Computed values

GGA-PBEsol gives Pd6Ag2B (#225) an atomic volume of 14 Å³/atom.

PET-OMat-S (machine-learned potential) gives Cu4PbGeS4Se2 (Cm) an atomic volume of 21 Å³/atom.

r2SCAN+D3(BJ) gives Ti2F3Br3 (#38) an atomic volume of 23 Å³/atom.

GGA-PBEsol predicts that Zr4SnPN2 (#187) has an atomic volume of 16 Å³/atom.

In experiments on CuI (F-43m), the volume is 29.08 Å³/atom (diffraction). GFN1-xTB (tight binding) predicts that marshite (CuI) has an atomic volume of 30 Å³/atom.

Measurements on RuSn2 (I4/mcm) find a volume of 19.37 Å³/atom (diffraction). LDA+SOC predicts that RuSn2 (I4/mcm) has an atomic volume of 19 Å³/atom.

HSE06 hybrid DFT predicts that Sr2Pd2Au2As2BiSb (Imma) has an atomic volume of 23 Å³/atom.

When La2O3 (Ia-3) is measured, the volume is 18.62 Å³/atom (diffraction). HSE06 hybrid DFT predicts that La2O3 (#167) has an atomic volume of 18 Å³/atom.

r2SCAN meta-GGA predicts that Sc2GaSn3 (#141) has an atomic volume of 22 Å³/atom.

r2SCAN meta-GGA predicts that ZrNbSi (Pnma) has an atomic volume of 18 Å³/atom.

PET-MAD-S 1.6 (machine-learned potential) predicts that CsK2CdF5 (#71) has an atomic volume of 19 Å³/atom.

r2SCAN meta-GGA gives YSc4GaN6 (#156) an atomic volume of 12 Å³/atom.

GGA-PBEsol gives SrCuZnGe2 (#129) an atomic volume of 19 Å³/atom.

SevenNet-l3i5 (machine-learned potential) predicts that BaAu3In3 (#59) has an atomic volume of 25 Å³/atom.

GGA-PBEsol predicts that Pb2CdHgSn4Se8 (P2/m) has an atomic volume of 26 Å³/atom.

r2SCAN meta-GGA predicts that ZrTiGe (#189) has an atomic volume of 18 Å³/atom.